With r²SCAN, we obtain for ScIn2Ga2N5 (scandium indium gallium nitride) [Imm2] (remark: without LO-TO splitting) a highest zone-center phonon of 680 cm⁻¹. With PBEsol, we obtain for Pb3GeO8 [R-3] a shear modulus (Hill average) of 69.23 GPa, a Young's modulus (Hill average) of 182.6 GPa, a highest zone-centre vibration of the computed cell of 622.5 cm⁻¹, a Poisson's ratio (Hill average) of 0.319, a longitudinal speed of sound in a polycrystal of 5.191 km/s and a transverse speed of sound in a polycrystal of 2.678 km/s. Calculations on Ni2AuAl intermetallic [P4/mmm] (keeping the Ni2AuGa lattice) with r²SCAN yield a magnetic moment of 0.0 μB per atom. Calculations on MgCuP (magnesium copper phosphide) [F-43m] with HSE06 yield a formation energy of -0.5 eV per atom. With WC, we obtain for NiPdAg4 [Pmmm] (on the lattice of PtPdAg4) a calculated band gap of 0.0 eV. With r²SCAN, we obtain for Mg3ZnSeTe3 [Cm] (biaxial ε_∥ = -1.5%, (100) plane) a lowest optical phonon at the zone centre (negative if imaginary) of 41.39 cm⁻¹. Calculations on gallium mononitride [P4_2/mnm] (under 8 GPa pressure) with HSE06 yield a calculated smallest direct gap of 3.464 eV. When GaN (P63mc) at ambient pressure is measured, the band gap is 3.39 eV (bulk). Calculations on Y2RuP (yttrium ruthenium phosphide) [Amm2] with HSE06 yield a formation energy of -1.1 eV per atom. Calculations on Ni3Zn intermetallic [Pm-3m] with HSE06 yield a volume of 11 Å³ per atom. Calculations on TaFe4Pd intermetallic [F-43m] with HISS yield a volume of 14 Å³ per atom. With HSE06, we obtain for Al4NP2As [R3m] an electron effective mass of 0.20 electron masses. Calculations on YbCo2 intermetallic [Fd-3m] (biaxial ε_∥ = +3%, (001) plane) with r²SCAN yield a density of states within about 0.2 eV of the Fermi level of 1.540 states/eV per atom, a spin polarisation near the Fermi level of -81.56 %, a largest spin moment on one atom of 1.729 μB, an energy relative to the unstrained cell of -1.995 meV/atom and a mean in-plane stress, positive in tension of 1.011 GPa. With HSE06, we obtain for WTiSn2S8 (tungsten titanium tin sulfide) [C2/m] a volume of 22 Å³ per atom. Calculations on MgTi2O4 spinel [Fd-3m] (-1% [001] uniaxial strain) with r2SCAN+rVV10 yield a density of states within about 0.4 eV of the Fermi level of 0.586 states/eV per atom. With PBEsol, we obtain for RuIr3 intermetallic [I4/mmm] a volume of 14 Å³ per atom. With PBEsol, we obtain for RuRhGaGe (ruthenium rhodium gallium germanide) [F-43m] (keeping the RuCoGaGe lattice) an electron-phonon coupling constant λ of 0.133 and an electrons' mean free path at 300 K of 21.09 nm. Calculations on BaAgAl2 [R-3m] with HSE06 yield a calculated band gap of 0.0 eV. With rev-vdW-DF2, we obtain for AlBAsSb [R3m] (remark: doubtful: the cell's symmetry or starting geometry may have kept it from a lower structure) a density of states within about 0.2 eV of the Fermi level of 0.174 states/eV per atom and a mean Fermi velocity of 3.893 10⁵ m/s. Calculations on K2NaAg3Sb2 (potassium sodium silver antimonide) [R-3m] with r2SCAN-L yield an electron effective mass of 0.35 electron masses. Calculations on L12 Pd3Sn with LDA yield a volume of 15 Å³ per atom. When Pd3Sn (Pm-3m) is measured, the volume is 15.61 Å³/atom (diffraction). With PBEsol, we obtain for ordered Mg0.25Hg0.75S [I-42m] an electron effective mass of 0.06 electron masses. Calculations on TaNb6In [Pm-3] with PBEsol yield a bulk modulus of 179 GPa. Calculations on Al4NP2Sb [P-4m2] (+1.6% biaxial strain in (110), no Poisson relaxation) with r²SCAN yield an energy relative to the unstrained cell of 6.157 meV/atom and a mean in-plane stress, positive in tension of 3.128 GPa. With r²SCAN, we obtain for Sr4SnTe5 (strontium tin telluride) [I4/mmm] (-1.5% [001] uniaxial strain) (remark: without LO-TO splitting) a highest zone-center phonon of 150 cm⁻¹.